{"compound": "AlBAsSb", "space_group": "R3m", "system": "(11-20) surface, 5.8 Å film", "method": "GGA-PBE", "ionization energy [eV]": 4.14}
{"compound": "PtS", "space_group": "P42/mmc", "system": "(101) surface, 15.1 Å film", "method": "GGA-PBEsol", "ionization energy [eV]": 5.41}
{"compound": "Al3As2Sb", "space_group": "P3m1", "system": "(11-20) surface, 6.2 Å film", "method": "r²SCAN", "ionization energy [eV]": 5.36}
{"compound": "rhombohedral LaOF", "system": "(0001) surface, 13.4 Å film", "method": "PW91", "ionization energy [eV]": 5.62}
{"compound": "In2Sc2YN5", "space_group": "C2/m", "system": "(110) surface, 9.4 Å film", "method": "rev-vdW-DF2", "ionization energy [eV]": 4.23}
{"compound": "cinnabar-type HgSe", "system": "(10-10) surface, 13.5 Å film", "method": "LDA", "ionization energy [eV]": 5.84, "lab value": "HgSe (F-43m): ionisation energy 5.8 eV (photoelectric threshold)"}
{"compound": "TiAsCl", "space_group": "P3m1", "system": "2D form, 3 layers", "method": "GGA-PBEsol", "remark": "doubtful", "ionization energy [eV]": 5.03}
{"compound": "AlN", "system": "(10-10) film, about 14 Å thick", "method": "PBE+D3", "ionization energy [eV]": 5.68}
{"compound": "ZnHg4Se5", "space_group": "R3m", "system": "(11-20) surface, 6.5 Å film", "method": "GGA-PBE", "ionization energy [eV]": 5.42}
{"compound": "Ga3In2Sb5", "space_group": "Imm2", "system": "(100) surface, 8.9 Å film", "method": "r²SCAN", "ionization energy [eV]": 4.78}
{"compound": "TiO2", "space_group": "Pnma", "system": "(001) surface, 4.5 Å film", "method": "GGA-PBE", "ionization energy [eV]": 6.41, "lab value": "TiO2 (P42/mnm): ionisation energy 7.36 eV (single crystal, (001) face, photoelectron spectroscopy)"}
{"compound": "MgScGaO4", "space_group": "R3m", "system": "(11-20) surface, 8.2 Å film", "method": "GGA-PBE", "ionization energy [eV]": 5.73}
{"compound": "Si2P2O", "space_group": "Cmc21", "system": "(010) surface, 12.7 Å film", "method": "LDA", "ionization energy [eV]": 5.21}
{"compound": "Y3C2I", "space_group": "P-3m1", "system": "(11-20) surface, 3.7 Å film", "method": "GGA-PBE", "ionization energy [eV]": 2.00}
{"compound": "Al3Ga2P2As3", "space_group": "Cm", "system": "(010) surface, 4.0 Å film", "method": "LDA", "ionization energy [eV]": 5.66}
{"compound": "MgPbO2", "space_group": "P4/nmm", "system": "(100) surface, 9.6 Å film", "method": "GGA-PBE", "ionization energy [eV]": 4.96}
{"compound": "delta-GaSe", "system": "2D form, 1 layer", "method": "PBE+D4", "ionization energy [eV]": 5.92, "lab value": "GaSe (P-6m2): ionisation energy 5.4 eV (ultraviolet photoemission in ultrahigh vacuum)"}
{"compound": "hexagonal CdS", "system": "(11-20) surface, 12.6 Å film", "method": "LDA", "ionization energy [eV]": 6.16, "lab value": "CdS (P63mc): ionisation energy 7.26 eV (photoemission)"}
{"compound": "MoW2S6", "space_group": "Cm", "system": "2D form, 1 layer", "method": "rev-vdW-DF2", "ionization energy [eV]": 6.02}
{"compound": "AlGaN2", "system": "(11-20) slab, about 8 Å thick", "method": "GGA-PBE", "ionization energy [eV]": 5.69}
{"compound": "SiO2", "system": "(100) film, about 13 Å thick, with S for the outermost O", "method": "HSE06@PBE", "ionization energy [eV]": 4.95}
{"compound": "θ-Al2O3", "space_group": "C2/m", "system": "(100) surface, 11.6 Å film", "method": "LDA", "ionization energy [eV]": 7.28}
{"compound": "GaS", "space_group": "R-3m", "system": "sheet, 3 layers", "method": "PBE+D4", "ionization energy [eV]": 5.77, "lab value": "GaS (P63/mmc): ionisation energy 6.5 eV"}
{"compound": "GeSiO4", "space_group": "C2221", "system": "(110) surface, 15.2 Å film", "method": "PBE+D3", "ionization energy [eV]": 8.12}